Computed values

Compound	Space group	Case	Method	Remark	Result	experimental value
K2B2S7	P-1, no. 2	Ba replacing K (Ba(K)), 1/8 substitution	hybrid DFT (HSE06)	-	calculated widest DOS gap near the Fermi level EF 1.618 eV; calculated HOMO-LUMO energy gap ΔEHL 1.618 eV; net spin magnetisation per cell 1 Bohr magnetons; maximum local spin moment 0.247 Bohr magnetons	-
NaLiNb2Se4	P-3m1, no. 164	neutral vacant Na site (Vac(Na)), 32-atom supercell	hybrid DFT (HSE06)	-	calculated widest DOS gap near the Fermi level EF 0.894 eV; calculated HOMO-LUMO energy gap ΔEHL 0.000 eV	-
CsNa2TaS4	I-42m	Ca substituting for Na, 1 in 8	r²SCAN+rVV10	-	calculated widest DOS gap near the Fermi level EF 3.016 eV; calculated HOMO-LUMO energy gap ΔEHL 0.000 eV	-
osmium disilicide (OsSi2)	Cmce, no. 64	Rh replacing Os (Rh(Os)) (site 2 of 2), 1/8 substitution	BEEF-vdW	-	calculated widest DOS gap near the Fermi level EF 0.696 eV; calculated HOMO-LUMO energy gap ΔEHL 0.000 eV	undoped OsSi2 (β-FeSi2 type, orthorhombic, Cmce): band gap 1.4 eV (300 K, indirect)
YAgS2	C2/m, no. 12	neutral vacant S site (Vac(S)) (site 2 of 2), 32-atom supercell	revM06	-	calculated widest DOS gap near the Fermi level EF 3.654 eV; calculated HOMO-LUMO energy gap ΔEHL 3.654 eV	-
kotoite-type Mn3B2O6	-	N replacing O (N(O)) (site 2 of 2), 1/24 substitution	hybrid DFT (HSE06)	not the ground state	calculated widest DOS gap near the Fermi level EF 1.941 eV; calculated HOMO-LUMO energy gap ΔEHL 1.941 eV; net spin magnetisation per cell 59 Bohr magnetons; maximum local spin moment 4.462 Bohr magnetons	-
MgNiO3	R-3	neutral Ni vacancy, 40-atom cell	hybrid DFT (HSE06)	doubtful: the cell's symmetry or starting geometry may have kept it from a lower structure	calculated widest DOS gap near the Fermi level EF 0.648 eV; calculated HOMO-LUMO energy gap ΔEHL 0.322 eV	-
bismuth sulfide (Bi2S3)	P-1, no. 2	Ti replacing Bi (Ti(Bi)) (site 2 of 3), 1/12 substitution	DFT (PBEsol)	doubtful: the moment doesn't fit the electron count, so bands are partly filled on this k-mesh	calculated widest DOS gap near the Fermi level EF 0.986 eV; calculated HOMO-LUMO energy gap ΔEHL 0.000 eV	undoped Bi2S3 (phase not stated): band gap 1.3 eV (direct, approximate)
chalcopyrite ZnSnAs2	I-42d	Sc substituting for Zn, 10% Sc	hybrid DFT (HSE06)	doubtful: the k-mesh, or the interpolation on it, may be too coarse	calculated widest DOS gap near the Fermi level EF 0.806 eV; calculated HOMO-LUMO energy gap ΔEHL 0.000 eV	undoped ZnSnAs2 (I-42d): band gap 0.7 eV (polycrystal, thermal gap from Arrhenius slope of high-temperature conductivity)
Ga5AlN6	Pmm2, no. 25	neutral vacant Al site (Vac(Al)), 48-atom supercell	hybrid DFT (HSE06)	-	calculated widest DOS gap near the Fermi level EF 1.066 eV; calculated HOMO-LUMO energy gap ΔEHL 1.065 eV; net spin magnetisation per cell 3 Bohr magnetons; maximum local spin moment 0.584 Bohr magnetons	-
LiSrBi	P4/nmm, no. 129	Zn replacing Li (Zn(Li)), 1/8 substitution	DFT (r2SCAN)	-	calculated widest DOS gap near the Fermi level EF 0.210 eV; calculated HOMO-LUMO energy gap ΔEHL 0.000 eV	-
α-potassium tetrabromozincate	P21/m, no. 11	Cu replacing Zn (Cu(Zn)), with 12.5% copper	hybrid DFT (HSE06)	-	calculated widest DOS gap near the Fermi level EF 2.958 eV; calculated HOMO-LUMO energy gap ΔEHL 1.961 eV; net spin magnetisation per cell 1 Bohr magnetons; maximum local spin moment 0.624 Bohr magnetons	-
Mg2SnSiAs4	I-4, no. 82	Ga replacing Mg (Ga(Mg)) (site 2 of 2), 1/10 substitution	hybrid DFT (HSE06)	-	calculated widest DOS gap near the Fermi level EF 1.597 eV; calculated HOMO-LUMO energy gap ΔEHL 0.000 eV	-
CsGdCdSe3	Cmcm, no. 63	Ga replacing Cd (Ga(Cd)), 1/6 substitution	hybrid DFT (HSE06)	-	calculated widest DOS gap near the Fermi level EF 2.642 eV; net spin magnetisation per cell 41 Bohr magnetons; maximum local spin moment 6.865 Bohr magnetons	undoped CsGdCdSe3 (Cmcm): band gap 2.54 eV (single crystal, (001) face)
Mo2RuSe4	P-1, no. 2	-	r²SCANh+SOC	-	calculated widest DOS gap near the Fermi level EF 0.940 eV; calculated HOMO-LUMO energy gap ΔEHL 0.940 eV	Mo2RuSe4 (Chevrel phase, R-3): band gap 1.3 eV
lithium orthotantalate (Li3TaO4)	P2/c, no. 13	-	DD-RSH-CAM	-	calculated widest DOS gap near the Fermi level EF 7.519 eV; calculated HOMO-LUMO energy gap ΔEHL 7.519 eV	Li3TaO4 (alloy, Fm-3m): band gap 4.65 eV
wurtzite MgTe	P63mc	Y substituting for Mg, 1 in 24	DFT (PBEsol)	doubtful: the moment doesn't fit the electron count, so bands are partly filled on this k-mesh	calculated widest DOS gap near the Fermi level EF 2.264 eV; calculated HOMO-LUMO energy gap ΔEHL 0.000 eV	undoped MgTe (β, wurtzite, P63mc): band gap 3.49 eV (direct)
PtPd2Te3Se3	-	neutral Se vacancy in a sheet, 36-atom cell	GAM	-	calculated widest DOS gap near the Fermi level EF 0.270 eV; calculated HOMO-LUMO energy gap ΔEHL 0.270 eV	-
monoclinic aluminum niobate	-	Au replacing Al (Au(Al)), 1/6 substitution	hybrid DFT (HSE06)	-	calculated widest DOS gap near the Fermi level EF 3.363 eV; calculated HOMO-LUMO energy gap ΔEHL 3.363 eV	-
titanite-type CaGe2O5	C2/c	Pt substituting for Ca, 1 in 4	hybrid DFT (HSE06)	-	calculated widest DOS gap near the Fermi level EF 2.535 eV; calculated HOMO-LUMO energy gap ΔEHL 2.535 eV	-
LiC2HO2	P-1, no. 2	-	DFT (PBEsol)	-	calculated widest DOS gap near the Fermi level EF 3.139 eV; calculated HOMO-LUMO energy gap ΔEHL 3.139 eV	-
ZnSnPSb	I212121, no. 24	Pb replacing Sn (Pb(Sn)), 1/8 substitution	hybrid DFT (HSE06)	-	calculated widest DOS gap near the Fermi level EF 0.334 eV; calculated HOMO-LUMO energy gap ΔEHL 0.334 eV	-
RuAgF6	P-31c	Ir substituting for Ru, 1 in 6	DFT (PBEsol)	-	calculated widest DOS gap near the Fermi level EF 0.376 eV; calculated HOMO-LUMO energy gap ΔEHL 0.000 eV	-
Cd7S6Se	R3m, no. 160	Te replacing S (Te(S)) (site 2 of 6), 1/18 substitution	DD-RSH-CAM	-	calculated widest DOS gap near the Fermi level EF 1.982 eV; calculated HOMO-LUMO energy gap ΔEHL 1.982 eV	-